{"compound": "GaICl4", "space_group": "C2/m", "method": "rev-vdW-DF2", "net spin moment [Bohr magnetons per atom]": 0.00}
{"compound": "CaMg2Pd4", "space_group": "I4/mmm", "method": "DFT (r2SCAN)", "net spin moment [Bohr magnetons per atom]": 0.00}
{"compound": "Th2SrBaN4", "space_group": "R-3m", "method": "r²SCAN+rVV10", "net spin moment [Bohr magnetons per atom]": 0.00}
{"compound": "Ir3Th", "space_group": "Pm-3m", "method": "DFT (r2SCAN)", "net spin moment [Bohr magnetons per atom]": 0.00}
{"compound": "jeppeite (potassium hexatitanate)", "space_group": "C2/m", "method": "hybrid DFT (HSE06)", "volume per atom [Å3/atom]": 12.6, "measured": "volume 12.73 Å³/atom (diffraction)"}
{"compound": "WNbK3O7", "space_group": "Cmc2_1", "method": "DFT (r2SCAN)", "calculated bandgap [eV]": 2.39}
{"compound": "ZrMgAc2O6", "space_group": "P2_1/m", "method": "DFT (r2SCAN)", "mass density [g/cc]": 7.90, "energy above the convex hull of competing phases [meV per atom]": 26, "energy of cohesion [eV/atom]": 6.72}
{"compound": "ReGaCs2O6", "space_group": "P-1", "method": "hybrid DFT (HSE06)", "calculated Eg^dir [eV]": 4.08}